DFT results

Formula; Symmetry; Case; Functional; Incompressibility [GPa]; experiment
MgSiPBi; I2_12_12_1, No. 24; -; BEEF-vdW; 47; -
TiHfZn4 intermetallic; F-43m, No. 216; -; MACE-MPA-0 (machine-learned potential); 110; -
NbReSSe3; P3m1, No. 156; -; rVV10; 50; -
Cs2LaBiSe4; P2/m; -; PBEsol; 35; -
MnSn4 intermetallic; Im-3m, No. 229; -; PBEsol; 56; -
Nb3Mo3Pt2 intermetallic; R32, No. 155; -; PBEsol; 252; -
Sb4S3SeTe2; R3m, No. 160; -; PET-MAD-S 1.6+D3(BJ) (machine-learned potential); 38; -
MgPb4Se5; Immm; -; PBEsol; 55; -
Sr2PtSe (strontium platinum selenide); R-3m, No. 166; -; PBEsol; 47; -
CaMnCoP2 (calcium manganese cobalt phosphide); I-4m2, No. 119; -; HSE06; 100; -
Al5P2As2Sb; Imm2, No. 44; -; PET-OMAD-S (machine-learned potential); 69; -
Cd3Zn3SeTe5; P3m1, No. 156; -; PET-MAD-S 1.6+D3(BJ) (machine-learned potential); 45; -
YAlCO; P6_3mc, No. 186; -; PBEsol; 162; -
FeAsS; P2_1/c, No. 14; at 4.5 GPa; PET-OMAD-S (machine-learned potential); 169; FeAsS (P21/c): bulk modulus 123 GPa (powder, synchrotron X-ray diffraction in a diamond anvil cell to 28.2 GPa)
Sn4N4At3Br; Fmm2, No. 42; -; rVV10; 40; -
Ba4Pt intermetallic; Pm-3m, No. 221; -; SevenNet-0 (machine-learned potential); 18; -
Cd7STe6; R-3m, No. 166; -; PET-OMAD-S (machine-learned potential); 55; -
ZnInF5 (zinc indium fluoride); C2/c, No. 15; -; PET-MAD-S 1.6 (machine-learned potential); 100; -
HfTaNi4Si4 (hafnium tantalum nickel silicide); Cmmm, No. 65; -; HSEsol; 215; -
TiTaMo6 intermetallic; Amm2, No. 38; -; SevenNet-0 (machine-learned potential); 220; -
Y4Se3S; Pm-3m, No. 221; -; PET-OMAD-S (machine-learned potential); 83; -
Mg2Hf2Pd intermetallic; I4/mmm, No. 139; -; PET-OMAD-S (machine-learned potential); 69; -
SrPdZnGa2 intermetallic; I-4m2, No. 119; -; PET-OMAD-S (machine-learned potential); 66; -
Y2ZrInN; P4/mmm; -; PBEsol; 109; -
GeSi3; P2/m; -; PET-OMAD-S (machine-learned potential); 82; -
InAl2GaTeSe3; Cm, No. 8; -; rVV10; 27; -
Zr3C2 (zirconium carbide); P-3m1, No. 164; -; HSE06; 149; -
Zn2InPN4; I-4, No. 82; -; PET-OMAD-S (machine-learned potential); 170; -
Nb2PdC (niobium palladium carbide); R-3m, No. 166; -; SevenNet-0 (machine-learned potential); 202; -
SrTaNO2; P4mm, No. 99; -; SevenNet-l3i5 (machine-learned potential); 134; -
FeWF6 (iron tungsten fluoride); Fm-3m, No. 225; -; PET-OMat-S (machine-learned potential); 74; -
WNi2Al intermetallic; P6_3/mmc, No. 194; -; SevenNet-0 (machine-learned potential); 193; -